Pt₃Ta (space group Pm3̄m) / DFT (PBEsol) / volume: 15.4 Å³ per atom [experimental value: Pt3Ta (Pmmn): volume = 15.39 Å³/atom (diffraction)]